Y2Ni8Be9 (R-3m)
functional: r²SCAN
volume per atom: 10.8 Å^3/atom

LiAuCl2 (R-3m)
functional: r2SCAN+rVV10
volume per atom: 20.6 Å^3/atom

KAgF4 (C2/m)
functional: r²SCAN
volume per atom: 16.9 Å^3/atom
experiment: KAgF4 (I4/mcm): volume = 16.46 Å³/atom (diffraction)

Cs2Be2O3 (P21/c)
functional: r²SCAN
volume per atom: 20.6 Å^3/atom